{"compound": "marcasite-type RuTe2", "space_group": "No. 58", "method": "DFT-PBE", "lowest ω_opt(Γ) (< 0 if imaginary) [1/cm]": 99.96}
{"compound": "MoW3N4", "space_group": "No. 156", "method": "PET-OMat-S (machine-learned potential)", "lowest ω_opt(Γ) (< 0 if imaginary) [1/cm]": 48.75}
{"compound": "HfTi4Al2N7", "space_group": "R3m", "method": "MACE-MPA-0 (machine-learned potential)", "lowest ω_opt(Γ) (< 0 if imaginary) [1/cm]": 76.71}
{"compound": "AlInS3", "space_group": "No. 155", "method": "SevenNet-l3i5 (machine-learned potential)", "lowest ω_opt(Γ) (< 0 if imaginary) [1/cm]": 74.16}
{"compound": "Ga2PdLi", "space_group": "No. 225", "system": "+2.4% biaxial strain in the (001) plane, other dimensions held", "method": "DFT-PBEsol", "lowest ω_opt(Γ) (< 0 if imaginary) [1/cm]": 125.1}
{"compound": "NaSbO3", "space_group": "No. 127", "method": "MACE-MPA-0+D3(BJ) (machine-learned potential)", "lowest ω_opt(Γ) (< 0 if imaginary) [1/cm]": 93.24}
{"compound": "Hf2PbBaS6", "space_group": "No. 123", "method": "MACE-MPA-0 (machine-learned potential)", "lowest ω_opt(Γ) (< 0 if imaginary) [1/cm]": -88.90}
{"compound": "MoTiS3Se", "space_group": "No. 156", "method": "DFT (LDA)", "lowest ω_opt(Γ) (< 0 if imaginary) [1/cm]": 28.20}
{"compound": "Ga2In3BN6", "space_group": "Cm", "method": "PET-OMat-S (machine-learned potential)", "lowest ω_opt(Γ) (< 0 if imaginary) [1/cm]": -426.9}
{"compound": "PdSr2O3", "space_group": "No. 71", "system": "+2% uniaxial strain along [001], other dimensions held", "method": "DFT-PBEsol", "lowest ω_opt(Γ) (< 0 if imaginary) [1/cm]": -165.1}
{"compound": "CuLiCl2", "space_group": "No. 123", "method": "PET-OMat-S (machine-learned potential)", "lowest ω_opt(Γ) (< 0 if imaginary) [1/cm]": -145.1}
{"compound": "CuCoTi2", "space_group": "No. 123", "method": "DFT-PBE", "lowest ω_opt(Γ) (< 0 if imaginary) [1/cm]": 105.2}
{"compound": "ZnCdO2", "space_group": "No. 160", "method": "DFT-PBEsol", "lowest ω_opt(Γ) (< 0 if imaginary) [1/cm]": 60.86}
{"compound": "GaInCu2O4", "space_group": "No. 164", "system": "+1% uniaxial strain along [0001]", "method": "MACE-MPA-0+D3(BJ) (machine-learned potential)", "lowest ω_opt(Γ) (< 0 if imaginary) [1/cm]": 44.14}
{"compound": "MoTi", "space_group": "No. 65", "system": "+1.12% shear strain between [100] and [010]", "method": "EAM (force field)", "remark": "doubtful: it relaxed to a cell whose proportions differ from the given one's by over 8%", "lowest ω_opt(Γ) (< 0 if imaginary) [1/cm]": 115.0}
{"compound": "Li2Mg", "space_group": "No. 227", "method": "DFT-PBEsol", "lowest ω_opt(Γ) (< 0 if imaginary) [1/cm]": 84.00}
{"compound": "w-BN", "space_group": "No. 186", "system": "+2% biaxial strain in the (11-20) plane, other dimensions held", "method": "DFT-PBEsol", "lowest ω_opt(Γ) (< 0 if imaginary) [1/cm]": 463.2, "ε∞ (isotropic average)": 4.693, "observed": "unstrained BN (F-43m): electronic permittivity = 4.5"}
{"compound": "WO3", "space_group": "No. 129", "system": "+2.25% uniaxial strain along [001], other dimensions held", "method": "PET-OMat-S (machine-learned potential)", "lowest ω_opt(Γ) (< 0 if imaginary) [1/cm]": 61.02}
{"compound": "Au2PbSnO4", "space_group": "P-3m1", "method": "MACE-MPA-0 (machine-learned potential)", "lowest ω_opt(Γ) (< 0 if imaginary) [1/cm]": 30.47}
{"compound": "GaInS2", "space_group": "No. 156", "method": "MACE-MPA-0+D3(BJ) (machine-learned potential)", "lowest ω_opt(Γ) (< 0 if imaginary) [1/cm]": 22.99}
{"compound": "HfSSe", "space_group": "No. 164", "system": "at 2 GPa", "method": "rev-vdW-DF2", "lowest ω_opt(Γ) (< 0 if imaginary) [1/cm]": 22.46}
{"compound": "GeTi2O6", "space_group": "No. 21", "method": "rigid-ion Morse (force field)", "lowest ω_opt(Γ) (< 0 if imaginary) [1/cm]": 13.39}
{"compound": "InGaS3", "space_group": "P63/mmc", "method": "DFT-PBE", "lowest ω_opt(Γ) (< 0 if imaginary) [1/cm]": -127.4}
{"compound": "CdCl2", "space_group": "P-3m1", "method": "PBE+D3(BJ)", "lowest ω_opt(Γ) (< 0 if imaginary) [1/cm]": 130.4, "ε∞ (isotropic average)": 3.501, "long-wavelength index of refraction (isotropic average)": 1.871, "refractive index difference ne − no": -0.163, "observed": "CdCl2 (R-3m): refractive index = 1.714 (at 589 nm, least principal value)"}
{"compound": "AlInPt5", "space_group": "No. 123", "method": "PET-OMat-S (machine-learned potential)", "lowest ω_opt(Γ) (< 0 if imaginary) [1/cm]": 59.82}
{"compound": "SiO2", "space_group": "No. 180", "method": "DFT-PBEsol", "lowest ω_opt(Γ) (< 0 if imaginary) [1/cm]": -65.14, "ε∞ (isotropic average)": 2.370, "observed": "SiO2 (α-quartz, P3121): electronic permittivity = 2.4"}
{"compound": "rutile-type ZrO2", "space_group": "No. 136", "system": "on the lattice of SnO2", "method": "DFT-PBE", "lowest ω_opt(Γ) (< 0 if imaginary) [1/cm]": 85.50}
{"compound": "PtTiS2Se2", "space_group": "No. 10", "system": "on the lattice of SnPtS2Se2", "method": "PBE+D3(BJ)", "lowest ω_opt(Γ) (< 0 if imaginary) [1/cm]": -112.2}
{"compound": "CrTi6C4Nb", "space_group": "P-6m2", "method": "PET-OMat-S (machine-learned potential)", "lowest ω_opt(Γ) (< 0 if imaginary) [1/cm]": 31.57}
{"compound": "TiHfO4", "space_group": "No. 26", "system": "+1.5% biaxial strain in the (100) plane, other dimensions held", "method": "DFT-PBEsol", "lowest ω_opt(Γ) (< 0 if imaginary) [1/cm]": 32.42, "ε∞ (isotropic average)": 3.688, "long-wavelength index of refraction (isotropic average)": 1.920, "observed": "TiHfO4 (orthorhombic, Pbcn): refractive index = 2.2 (film, at 550 nm, annealed, XPS Hf:Ti 0.38:0.62)"}
{"compound": "AlB2-type ZrB2", "system": "+1.2% uniaxial strain along [11-20]", "method": "DFT-PBE", "lowest ω_opt(Γ) (< 0 if imaginary) [1/cm]": 440.8}
{"compound": "zinc-blende GaSb", "space_group": "F-43m", "system": "+0.8% uniaxial strain along [001]", "method": "DFT-PBEsol", "lowest ω_opt(Γ) (< 0 if imaginary) [1/cm]": 220.5}